compound  space group  case  method  remark  result  lab value
TaWSe2Te2  P3m1  +1% equibiaxial strain in (0001), other strain components zero  rVV10  without LO-TO splitting  highest phonon wavenumber at q = 0 (without LO–TO splitting) 251 cm^-1  -
TaPd2Cu  I4/mmm  -  HSE06  without LO-TO splitting  highest phonon wavenumber at q = 0 (without LO–TO splitting) 223 cm^-1  -
B2NP  I-42d  -1% [100] uniaxial strain  vdW-DF-cx  -  E_strain 1.196 meV/atom; σ (uniaxial, tension positive) -4.412 GPa  -
calcium selenogallate (CaGa2Se4)  Cccm  -  r2SCAN  -  cell volume per atom 25.5 Å3/atom  CaGa2Se4 (Fddd): volume = 25.00 Å³/atom (diffraction)
MgYCuZn  F-43m  -  WC  -  DOS within ~0.2 eV of EF 0.555 states/eV per atom; ⟨vF⟩ 5.205 10⁵ m/s  -
Fe4HfSi3  P4/mmm  -  optB88-vdW  without LO-TO splitting  highest phonon wavenumber at q = 0 (without LO–TO splitting) 416 cm^-1  -
Zr2SSe2Te  P3m1  -  rVV10  -  elastic constant C33 43.50 GPa; elastic constant C44 10.61 GPa; ν_VRH 0.251  -
GaAl3BAs5  R3m  biaxially strained by +0.75% in the (0001) plane  r2SCAN  -  cell volume per atom 21.4 Å3/atom  -
FeCo2Pd  P4mm  -  PBEsol  -  magnetic moment per atom 1.60 μ_B/atom  -
Cu2Ga2Ge  P-3m1  in the Rh2Ga2Ge lattice  HISS  -  DOS within ~0.2 eV of EF 0.264 states/eV per atom  -
TiPdZnIn  F-43m  -  PET-OMat-S (machine-learned potential)  -  cell volume per atom 16.9 Å3/atom  -
Li2BeSiTe4  I-4  P = 4 GPa  HSE06  -  theoretical direct band gap 2.344 eV  -
MgCdHg3S5  R3m  -4.5% biaxial strain in the (10-10) plane  HSE06  -  theoretical E_gap 0.98 eV  -
MgZn2Ge3As6  C2  -  MS1  -  DOS within ~0.4 eV of EF 0.086 states/eV per atom  -
Hf4RuCo  I422  -  r2SCAN  -  min. optical phonon freq. at Γ (imag. as negative) 70.21 cm^-1  -
RbCsSc2Se4  P-6m2  in the RbCsSc2S4 lattice  HSE06  -  theoretical direct band gap 3.021 eV  -